Simulation summary

Calculations on W5NbTa2 in Pmm2 with GGA-PBEsol yield a Debye temperature (elastic) of 304.7 K.

Calculations on NbTaZr2Ge2 in Immm (biaxially strained by +3% in the (001) plane) with LDA yield a D(E) averaged from about 0.2 eV below to about 0.2 eV above E_F of 0.509 states/eV per atom, an E_strain of 33.96 meV/atom and an average in-plane stress (tensile positive) of 9.237 GPa.

With LDA, we obtain for Pt2TiS2Se4 in P3m1 (at 1 gigapascals) a cell volume per atom of 19 Å3/atom.

With r2SCAN+SOC, we obtain for HfSc2N in Immm (biaxially strained by +1.2% in the (001) plane) a D(E) averaged from about 0.2 eV below to about 0.2 eV above E_F of 0.729 states/eV per atom and an average band velocity magnitude at E_F of 2.722 10⁵ m/s.

Calculations on AlB2N3 in Imm2 ((010) biaxial strain, ε_∥ = +2%, ε_⊥ = 0) with LDA yield a calculated lowest direct band-gap energy E_dir of 3.387 eV.

With r²SCAN, we obtain for Ir2SrAs2 in I4/mmm (keeping the SrNi2As2 lattice) an average nearest-neighbor distance of 2.593 angstrom and an Ir-site bond length averaged over the 4 nearest neighbours of 2.440 angstrom.

Calculations on Ag2B in P63/mmc with GGA-PBEsol yield a c33 of 191.8 GPa, a c44 of 58.70 GPa, a Drude plasma energy ħω_p averaged over directions of 7.188 eV, an intraband plasma energy for polarisation parallel to the basal plane of 6.777 eV, a ħω_p,c of 7.946 eV and a direction-averaged ρλ of 8.761 10⁻¹⁶ Ω m².

Calculations on Cd2Pb2S3Se in R-3m with LDA yield a cell volume per atom of 22 Å3/atom.

Calculations on TlMg in Pm-3m (keeping the LiTl lattice) with r²SCAN yield a D(E) averaged from about 0.2 eV below to about 0.2 eV above E_F of 0.284 states/eV per atom and an average band velocity magnitude at E_F of 18.02 10⁵ m/s.

With HSE, we obtain for Rb4HCl2Br in P2/m (-1% strain applied along the [100] axis) a lowest optical phonon frequency at Γ (imaginary shown as negative) of 36.02 cm^-1.

Calculations on Ga2Ag2La in I4/mmm with HSE12s yield a calculated band gap of 0.0 eV.

Calculations on SnAg2GeBr6 in R3 (-3% strain applied along the [0001] axis) with r²SCAN yield an E_strain of 0.860 meV/atom and an axial stress under uniaxial loading (tensile positive) of -0.282 GPa.

Calculations on rhombohedral arsenic telluride (-3% strain applied along the [0001] axis) with CHGNet 0.3.0+D3(BJ) (machine-learned potential) yield a lowest optical phonon frequency at Γ (imaginary shown as negative) of 16.67 cm^-1.

With SevenNet-l3i5+D3(BJ) (machine-learned potential), we obtain for nitrogen dioxide in P-1 (at 4 gigapascals) (remark: without LO-TO splitting) a highest optical phonon frequency at Γ of 1863 cm^-1. Experimentally, NO2 (Im-3) at ambient pressure has a highest zone-centre phonon of 1724 cm⁻¹ (Raman).

Calculations on ZrSi2 in Cmcm (at 6 GPa) with HSE yield a D(E) averaged from about 0.2 eV below to about 0.2 eV above E_F of 0.194 states/eV per atom.

Calculations on ScYP in I4/mmm with LDA yield a D(E) averaged from about 0.4 eV below to about 0.4 eV above E_F of 1.121 states/eV per atom.

With EAM (force field), we obtain for Ta5Fe in P4/mmm a cell volume per atom of 17 Å3/atom.

With rev-vdW-DF2, we obtain for gold monosulfide in C2/m (biaxially strained by -1.5% in the (100) plane) a cell volume per atom of 22 Å3/atom.

With r²SCAN, we obtain for Pb7Se5Te2 in R-3m a lowest optical phonon frequency at Γ (imaginary shown as negative) of 11.66 cm^-1.

With r²SCAN, we obtain for Pb4SnSTe4 in R-3m (+2% biaxial strain in the (10-10) plane, other dimensions held) (remark: without LO-TO splitting) a highest optical phonon frequency at Γ of 177 cm^-1.

With GGA-PBEsol, we obtain for gallium niobate in I41md a ΔE_f of -2.3 eV/atom.

Calculations on RbCsI2O6 in Pm with GGA-PBEsol yield a hole effective mass (harmonic mean over directions) of 0.684 mₑ, a G_VRH of 15.89 GPa, a Hill-averaged Young's modulus of 39.22 GPa, a ν_H of 0.234 and a longitudinal sound speed in the polycrystalline material of 3.020 km/s.

Calculations on LaFI2 in P63/mmc with HSE06+D3 (remark: without LO-TO splitting) yield a highest optical phonon frequency at Γ of 256 cm^-1.

With GGA-PBEsol, we obtain for Al3B2P5 in Imm2 a ΔE_f of -0.3 eV/atom.